formula; space group; system; theory; volume [Å³/atom]; measured
TiW2; Cmcm; -; PET-MAD-S 1.6 (machine-learned potential); 16.1; -
TaRu; P4/mmm; -; GGA-PBEsol; 15.5; volume = 15.37 Å³/atom (diffraction)
Al7Cu4Co; Cmm2; at p = 4 GPa; EAM (force field); 14.7; -
Pb3GeSi10; R3m; -; r²SCAN; 24.0; -
Sc2Pb2S3Po2; P-3m1; -; r²SCAN+rVV10; 26.7; -
Nb2PbLi2O7; I4/mmm; -; WC; 11.9; -
HfVS3Se; Pm; -; rVV10; 21.1; -
Zn2HgMgTeSe3; Cc; -; HSE; 26.8; -
Cu5AgSe; P4/mmm; -; r²SCAN+rVV10; 14.0; -
Si2C3; Imma; +0.8% biaxial strain in the (010) plane; r²SCAN+D3(BJ); 11.1; -
ordered In0.6Ga0.4As; C2; -; GGA-PBEsol; 25.9; -
Ag2Sr2PSb; P-6m2; at p = 1 GPa; GGA-PBEsol; 24.6; -
InY3S6; Cmc21; -2.25% uniaxial strain parallel to [100]; r²SCAN; 23.3; -
InGa2Al3As6; P3m1; +0.8% uniaxial strain along [11-20]; HSE; 23.8; -
CSe2; P42/mnm; at 3 GPa; r²SCAN+rVV10; 23.8; -
NbZrCrN3; I4mm; -; LDA; 10.2; -